Computed values

FeCo2Ni4Au (Pmm2), (100) biaxial strain, ε = -2% by PBEsol -> atomic volume 11 Å³ per atom
Nd2NiO4 (I4/mmm), -2% biaxial strain in the (110) plane by rigid-ion Morse (force field) -> atomic volume 14 Å³ per atom; vs observed: unstrained Nd2NiO4 (I4/mmm): volume 12.96 Å³/atom (diffraction)
In3GaTe2Se2 (F222), (100) biaxial strain, ε = +0.5% by PBE -> atomic volume 30 Å³ per atom
1T-Li2MnO2, +1.5% uniaxial deformation along [0001] by PBEsol+U (remark: without LO-TO splitting) -> highest phonon wavenumber at q = 0 (without LO–TO splitting) 574 cm-1
Ga7P4As2Sb (Cm) by PBEsol -> atomic volume 22 Å³ per atom
Au (Fm-3m), at a pressure of 12 GPa by PBE+D3(BJ) -> atomic volume 16 Å³ per atom; vs observed: Au (Fm-3m) at ambient pressure: volume 16.88 Å³/atom (293 K, diffraction)
Hf2WC3 (I4/mmm) by AM05 (remark: doubtful: it includes the strain energy of another functional's geometry) -> E_form -0.6 eV atom⁻¹
ordered In0.25Ga0.75P (Amm2) by PBE+D3 -> E_form -0.4 eV atom⁻¹